First-principles data

AlGaNP (space group P3m1)
functional: PET-OMat-S (machine-learned potential)
remark: without LO-TO splitting
highest optical phonon frequency at Γ: 643 cm^-1

Br2Cl6I3Sb (space group P-1), at 3 GPa
functional: r2SCAN+D3(BJ)
longest Br bond length in the first coordination shell: 2.491 angstrom
change in cell volume: -16.85 %

silver sodium tantalum oxide Ag2NaTa3O9 (space group P-3m1)
functional: GGA-PBEsol
remark: without LO-TO splitting
highest optical phonon frequency at Γ: 934 cm^-1

beryllium lithium vanadium oxide BeLiVO4 (space group I-4)
functional: DFT-LDA
remark: without LO-TO splitting
highest optical phonon frequency at Γ: 891 cm^-1

ordered ZnS0.5Se0.25Te0.25 (space group I-42m)
functional: r²SCAN
softest optical mode frequency at q = 0 (negative if unstable): 76.02 cm^-1
average high-frequency dielectric constant: 6.328
isotropically averaged refractive index n(λ → ∞): 2.515

strontium zirconium lead oxide Sr4Zr3PbO12 (space group Im-3m)
functional: BEEF-vdW
heat of formation: -2.94 eV/atom

alpha-Ga2O3
functional: HLE16
average high-frequency dielectric constant: 3.667
isotropically averaged refractive index n(λ → ∞): 1.915
n_e − n_o: -0.021
lab value: electronic permittivity 3.69 (α, corundum); Ga2O3 (R-3c): refractive index 2.01 (film, 269 nm, at 633 nm, spectroscopic ellipsometry)

magnesium mercury zinc oxide Mg4HgZnO6 (space group P-3m1)
functional: mBJ
electron effective mass m*: 0.87 mₑ